First-principles data

orthorhombic MnFeNi₄ (space group Pmmm) | DFT (PBEsol) | volumetric mass density: 9.053 g cm⁻³ | mean distance to the closest neighbouring atom: 2.456 Å | unit-cell parameter a: 2.465 Å | cell length b: 3.454 Å | lattice parameter c: 7.445 Å | mean Mn-site bond distance (CN = 12): 2.458 Å
tetragonal Ag₈Al (space group I4/mmm) | r2SCAN meta-GGA | volumetric mass density: 9.650 g cm⁻³ | mean distance to the closest neighbouring atom: 2.844 Å | unit-cell parameter a: 8.635 Å | lattice parameter c: 4.107 Å | mean Al-site bond distance (CN = 12): 2.863 Å
CoNi6AgAl8 (space group Cmmm) | DFT (PBEsol) | volumetric mass density: 6.270 g cm⁻³ | mean distance to the closest neighbouring atom: 2.484 Å | unit-cell parameter a: 5.810 Å | cell length b: 23.38 Å | lattice parameter c: 2.865 Å | mean Co-site bond distance (CN = 12): 2.642 Å
cubic Cs₂WI₆ (space group Fm3̄m) | DFT (PBEsol) | volumetric mass density: 5.668 g cm⁻³ | mean distance to the closest neighbouring atom: 3.005 Å | unit-cell parameter a: 11.24 Å | mean W-site bond distance (CN = 6): 2.728 Å [experimental value: a = 11.424 Å (single crystal, 296 K, single-crystal X-ray diffraction)]
rhombohedral SrP₂PtO₆ (space group R3̄m) | r2SCAN meta-GGA | volumetric mass density: 5.731 g cm⁻³ | mean distance to the closest neighbouring atom: 1.793 Å | unit-cell parameter a: 5.209 Å | lattice parameter c: 16.30 Å | mean P-site bond distance (CN = 3): 1.616 Å
rhombohedral BaAgAl₂ (space group R3̄m) | r2SCAN meta-GGA | volumetric mass density: 4.589 g cm⁻³ | mean distance to the closest neighbouring atom: 2.893 Å | unit-cell parameter a: 4.480 Å | lattice parameter c: 18.69 Å | mean Al-site bond distance (CN = 6): 2.747 Å
cubic Sr₄Ga₆O₁₂S (space group I4̄3m) | r2SCAN meta-GGA | volumetric mass density: 3.830 g cm⁻³ | mean distance to the closest neighbouring atom: 1.991 Å | unit-cell parameter a: 9.513 Å | mean Ga-site bond distance (CN = 4): 1.841 Å
tetragonal Mg₂PdH₄ (space group I4/mmm) | r2SCAN meta-GGA | volumetric mass density: 4.172 g cm⁻³ | mean distance to the closest neighbouring atom: 1.826 Å | unit-cell parameter a: 3.124 Å | lattice parameter c: 12.98 Å | mean Mg-site bond distance (CN = 8): 2.112 Å
monoclinic Sc₅In₂N₇ (space group C2/m), C2/m atomic arrangement with 33% mixed pairs | r2SCAN meta-GGA | volumetric mass density: 5.540 g cm⁻³ | mean distance to the closest neighbouring atom: 2.245 Å | unit-cell parameter a: 10.68 Å | cell length b: 3.224 Å | lattice parameter c: 9.680 Å | interaxial angle β in the conventional cell: 96.20 deg
monoclinic NaInAs (space group C2/m) | DFT (PBEsol) | volumetric mass density: 4.428 g cm⁻³ | mean distance to the closest neighbouring atom: 2.789 Å | unit-cell parameter a: 10.35 Å | cell length b: 4.214 Å | lattice parameter c: 7.452 Å | interaxial angle β in the conventional cell: 101.1 deg
orthorhombic Mg₃ZnSe₂Te₂ (space group Pmm2) | r2SCAN meta-GGA | volumetric mass density: 3.979 g cm⁻³ | mean distance to the closest neighbouring atom: 2.590 Å | unit-cell parameter a: 4.317 Å | cell length b: 8.713 Å | lattice parameter c: 6.119 Å | mean Mg-site bond distance (CN = 4): 2.680 Å
rhombohedral RuCoGe₂Si₂ (space group R3̄m) | r2SCAN meta-GGA | volumetric mass density: 6.866 g cm⁻³ | mean distance to the closest neighbouring atom: 2.351 Å | unit-cell parameter a: 3.788 Å | lattice parameter c: 21.11 Å | mean Co-site bond distance (CN = 8): 2.331 Å
In3Al2P3As2 (space group Cm) | r2SCAN meta-GGA | volumetric mass density: 4.356 g cm⁻³ | mean distance to the closest neighbouring atom: 2.441 Å | unit-cell parameter a: 13.61 Å | cell length b: 4.102 Å | lattice parameter c: 10.07 Å | interaxial angle β in the conventional cell: 119.6 deg
Hf2RuGe (space group P21/m) | r2SCAN meta-GGA | volumetric mass density: 11.98 g cm⁻³ | mean distance to the closest neighbouring atom: 2.702 Å | unit-cell parameter a: 5.411 Å | cell length b: 4.155 Å | lattice parameter c: 7.008 Å | interaxial angle β in the conventional cell: 111.0 deg
monoclinic ZnV₂Se₄ (space group C2/m) | r2SCAN meta-GGA | volumetric mass density: 6.177 g cm⁻³ | mean distance to the closest neighbouring atom: 2.502 Å | unit-cell parameter a: 13.71 Å | cell length b: 3.451 Å | lattice parameter c: 6.124 Å | interaxial angle β in the conventional cell: 116.3 deg
trigonal W₂TaS₂Se₂Te₂ (space group P3m1) | r2SCAN+D3(BJ) | volumetric mass density: 8.658 g cm⁻³ | mean distance to the closest neighbouring atom: 2.586 Å | unit-cell parameter a: 3.308 Å | lattice parameter c: 20.76 Å | mean Ta-site bond distance (CN = 6): 2.788 Å
tetragonal LiSr₂CuO₄ (space group P4/mmm) | DFT (PBEsol) | volumetric mass density: 4.999 g cm⁻³ | mean distance to the closest neighbouring atom: 2.061 Å | unit-cell parameter a: 5.503 Å | lattice parameter c: 3.396 Å | mean Cu-site bond distance (CN = 4): 1.858 Å
monoclinic Rb₄ZnCdGeSn (space group Cm), Cm atomic arrangement with 50% mixed pairs | r2SCAN meta-GGA | volumetric mass density: 3.839 g cm⁻³ | mean distance to the closest neighbouring atom: 3.136 Å | unit-cell parameter a: 15.71 Å | cell length b: 11.19 Å | lattice parameter c: 10.55 Å | interaxial angle β in the conventional cell: 95.63 deg
rhombohedral Mg₂HfAsO₆ (space group R3) | r2SCAN meta-GGA | volumetric mass density: 6.098 g cm⁻³ | mean distance to the closest neighbouring atom: 1.972 Å | unit-cell parameter a: 5.171 Å | lattice parameter c: 14.04 Å | mean As-site bond distance (CN = 6): 2.018 Å
rhombohedral PbNS₃ (space group R3̄) | r2SCAN+rVV10 | volumetric mass density: 5.171 g cm⁻³ | mean distance to the closest neighbouring atom: 1.945 Å | unit-cell parameter a: 6.161 Å | lattice parameter c: 18.60 Å | mean Pb-site bond distance (CN = 6): 3.063 Å
CdHgSe2 (space group Imma) | r2SCAN meta-GGA | volumetric mass density: 8.225 g cm⁻³ | mean distance to the closest neighbouring atom: 2.741 Å | unit-cell parameter a: 8.014 Å | cell length b: 11.66 Å | lattice parameter c: 8.138 Å
tetragonal MnPt₅Ga₄ (space group P4/mmm) | DFT (PBEsol) | volumetric mass density: 14.85 g cm⁻³ | mean distance to the closest neighbouring atom: 2.665 Å | unit-cell parameter a: 3.235 Å | lattice parameter c: 13.99 Å | average Pt-site bond length (first coordination sphere): 2.776 Å
rhombohedral rubidium lead trichloride (space group R3̄c) | HSE06 hybrid DFT | volumetric mass density: 3.797 g cm⁻³ | mean distance to the closest neighbouring atom: 2.962 Å | unit-cell parameter a: 7.977 Å | lattice parameter c: 19.00 Å | mean Cl-site bond distance (CN = 2): 2.879 Å
rhombohedral In₅PSb₄ (space group R3m) | r2SCAN meta-GGA | volumetric mass density: 5.454 g cm⁻³ | mean distance to the closest neighbouring atom: 2.750 Å | unit-cell parameter a: 4.546 Å | lattice parameter c: 55.73 Å | mean P-site bond distance (CN = 4): 2.676 Å